Calculated properties

Within DFT (PBE), monoclinic Cd3Mn2ZnO6 (Cm) is found to have a total magnetic moment per atom of 0.81 μB per atom.

Within PBE+D3(BJ), a 2D sheet of orthorhombic TaIrTe4 (Pmn2_1) (1 layer) is found to have a heat of formation of -0.19 eV per atom.

Within DFT (PBEsol), the (11-20) surface of MoIr (P-6m2) (9.6 Å film) is found to have a D(E) averaged from about 0.2 eV below to about 0.2 eV above EF of 0.983 states/eV per atom.

Within DFT (PBEsol), cubic Al3GaSb4 (P-43m) is found to have a unit-cell edge length a of 6.155 angstrom, a mass density of 4.540 g/cc, an average distance from each atom to its closest neighbor of 2.661 angstrom and a mean nearest-neighbour (NN) distance of antimony for a coordination number of 4 of 2.665 angstrom.

Within LAK, orthorhombic AgCu2Sn (Pmm2) is found to have a D(E) averaged from about 0.4 eV below to about 0.4 eV above EF of 0.252 states/eV per atom.

Within LAK, a neutral Si-on-Ge antisite in GeSi2N4 (P21/m) (28-atom cell, from the pure elements) (remark: doubtful: it includes the strain energy of another functional's geometry) is found to have a formation energy of -2.44 eV.

The neutral zinc vacancy in spinel ZnGa2O4 (28-atom cell, from the pure elements) was studied in DFT (PBEsol), where its formation energy equals 6.57 eV.

The (100) surface of LaRh2As2 (P4/nmm) (6.5 Å film) was studied in WC, where its computed bandgap equals 0.00 eV. Experimentally, bulk LaRh2As2 (tetragonal CaBe2Ge2-type, P4/nmm) has a band gap of 0 eV (metallic, no gap).

Within DFT (PBEsol), an aluminum atom occupying a silicon lattice site (site 1 of 2) in 4H-SiC (1 in 16) is found to have a computed widest gap in the density of states around EF of 1.939 eV and a computed gap between the highest occupied and lowest unoccupied levels of 0.000 eV. Experimentally, undoped SiC (4H, P63mc) has a band gap of 3.23 eV (indirect).

The (010) facet of orthorhombic Mn2GaB (Pmn2_1) (12.9 Å film) was studied in DFT (PBEsol), where its D(E) averaged from about 0.2 eV below to about 0.2 eV above EF equals 0.670 states/eV per atom, its spin polarisation in the vicinity of the Fermi level equals 12.51 % and its maximum atom-resolved spin moment equals 2.675 μB.

monoclinic Si3GeO8 (C2) was studied in MACE-MPA-0 (machine-learned potential), where its K0 equals 16 GPa.

Within MACE-MPA-0+D3(BJ) (machine-learned potential), AuSbO4 (C2/c) is found to have a cell volume per atom of 16.9 Å3/atom.

Within DFT (PBEsol), monoclinic NaBS2 (P2_1/c) is found to have a cell volume per atom of 24.9 Å3/atom. In experiments on NaBS2 (R-3c), the volume is 20.65 Å³/atom (diffraction).

Within r2SCAN meta-GGA, the (11-20) facet of rhombohedral HfNbCN (R3m) (4.8 Å film) is found to have a D(E) averaged from about 0.2 eV below to about 0.2 eV above EF of 0.430 states/eV per atom.

A (0001)-oriented film of NbSi2 (about 9 Å thick, with Ti for the outermost Nb) was studied in DFT (PBEsol), where its electron work function equals 3.95 eV.

A (0001)-oriented film of SiO2 (about 13 Å thick) was studied in DFT (PBEsol), where its unit-cell edge length a equals 4.950 angstrom, its unit-cell parameter b equals 8.573 angstrom, its average distance from each atom to its closest neighbor equals 1.600 angstrom and its distance between the outermost atomic planes equals 11.81 angstrom.

A bismuth atom occupying a tantalum lattice site in WC-type TaN (1 in 18) was studied in SCAN, where its D(E) averaged from about 0.4 eV below to about 0.4 eV above EF equals 0.084 states/eV per atom.

A germanium atom occupying an aluminum lattice site in tetragonal TiCuAl4 (I4/mmm) (1 in 16) was studied in DFT (PBEsol), where its unit-cell edge length a equals 6.295 angstrom, its c-axis lattice parameter equals 5.499 angstrom, its mean distance between the dopant and its 6 nearest neighbours equals 2.655 angstrom and its change in cell volume per atom equals -0.705 %.

2H-LiNbS2 (P63/mmc) was studied in PW91, where its computed widest gap in the density of states around EF equals 0.694 eV and its computed gap between the highest occupied and lowest unoccupied levels equals 0.694 eV.

The (110) facet of tetragonal BeZnO2 (I-42d) (9.1 Å film) was studied in RPBE+D3, where its electron affinity (EA) equals 3.45 eV.

A 2D sheet of trigonal WSSe (P-3m1) (2 layers) was studied in PBE+D3(BJ) (remark: doubtful), where its valence band maximum below the vacuum level equals 4.31 eV.

rhombohedral ZrSiC2 (R3m) was studied in PET-OMat-S (machine-learned potential) (remark: doubtful: the cell is unstable against strain in DFT), where its K0 equals 153 GPa.

Within MACE-MPA-0 (machine-learned potential), the neutral selenium vacancy in tetragonal GeSe2 (I-42d) (24-atom cell, Ge-rich) is found to have a formation energy of 0.80 eV.

monoclinic Si6GeC5 (Cm) was studied in DFT (PBEsol), where its heat of formation equals 0.26 eV per atom.

The (10-11) facet of rhombohedral GeSb2Se4 (R-3m) (3.5 Å film) was studied in DFT (PBE), where its electron work function equals 4.77 eV.

Within PET-OMAD-S (machine-learned potential), orthorhombic Ta2WMo2 (Fmmm) is found to have a heat of formation of -0.04 eV per atom.

The (11-20) surface of Al2PAs (R3m) (7.9 Å film) was studied in HSE06@PBE, where its computed bandgap equals 1.96 eV.

Within CHGNet 0.3.0 (machine-learned potential), rhombohedral PbSnTe2 (R-3m) is found to have a cell volume per atom of 34.1 Å3/atom.

Within r2SCAN+D3(BJ), orthorhombic WHf3Se8 (Pmm2) is found to have a unit-cell edge length a of 3.547 angstrom, a unit-cell parameter b of 12.97 angstrom and a c-axis lattice parameter of 6.219 angstrom.

The neutral nickel vacancy in L10 NiFe (32-atom cell) was studied in r2SCAN+rVV10, where its D(E) averaged from about 0.4 eV below to about 0.4 eV above EF equals 0.599 states/eV per atom, its spin polarisation in the vicinity of the Fermi level equals -57.52 %, its total spin magnetic moment of the cell equals 55.63 μB and its maximum atom-resolved spin moment equals 2.938 μB.

Within DFT (PBE), the (11-20) facet of trigonal GaAlN2 (P3m1) (4.8 Å film) is found to have an electron affinity (EA) of 3.92 eV.

A neutral Mn-on-Na antisite in NaMnP (P4/nmm) (24-atom cell) was studied in DFT (PBEsol), where its avg. 1NN radial relaxation around the defect (+ outward, − inward) equals -0.063 angstrom and its maximum host-atom displacement Δr_max equals 0.219 angstrom.